DFT results

HSE06 hybrid DFT gives BeS in P42/mnm (+4.5% biaxial strain in the (001) plane) a calculated minimum direct energy gap of 5.211 eV. r2SCAN meta-GGA gives Be₄TeO₇ in F4̄3m, #216 a lattice parameter a of 7.582 Å, a ρ_calc of 4.200 g/cc and an average distance from each atom to its closest neighbor of 1.652 Å. Experiment gives Be4TeO7 (F-43m) a = 7.577 Å (cubic, neutron powder diffraction) and a density of 4.2 g/cm³ (cubic, powder, measured density). HISS gives PtCo₂Fe in P4/mmm, #123 (remark: doubtful: it relaxed to a cell whose proportions differ from the given one's by over 8%) a calculated electronic band gap of 0.0 eV. PET-OMAD-S (machine-learned potential) predicts that PbPdTi₆ in Pm3̄, #200 has a formation energy of -0.2 eV/atom. r2SCAN+rVV10 predicts that LuMgNO in P4/mmm has a hole conductivity effective mass (directional harmonic mean) of 0.295 m_0. HSE06 hybrid DFT predicts that MoHf₃CN₃ in Amm2, #38 has an electronic DOS in a window of about ±0.2 eV centered on the Fermi energy of 0.230 states/eV per atom. HISS gives InCaSiH in P3m1, #156 a V/N of 20 Å^3/atom. DFT-LDA predicts that β-tellurium(VI) oxide (biaxial ε∥ = +2.4%, (0001) plane) has a V/N of 11 Å^3/atom. Experimentally, unstrained TeO3 (R-3c) has a volume of 11.27 Å³/atom (diffraction). r2SCAN meta-GGA predicts that tetragonal perovskite monostrontium ruthenate in I4/mcm, #140 (biaxial ε∥ = -1%, (110) plane) has a total magnetic moment per atom of 0.4 μ_B/atom. Measurements on unstrained SrRuO3 (orthorhombic perovskite, Pnma) find a saturation moment per atom of 0.28 μB. SevenNet-0 (machine-learned potential) predicts that InTlNa₂F₆ in R3, #146 ([0001], [112̄0] shear strain component = +4.5%) has an E_strained − E_unstrained of 1.223 meV per atom and a shear stress component of 0.505 GPa. r2SCAN+D3(BJ) gives MoHfS₃Te in P3m1, #156 (pressure: 0.5 GPa) a softest optical mode frequency at q = 0 (negative if unstable) of 24.22 cm⁻¹. DFT-LDA gives Pt₅CdAs in P4/mmm, #123 (in the CdPt₅P lattice) an electronic DOS in a window of about ±0.2 eV centered on the Fermi energy of 0.441 states/eV per atom.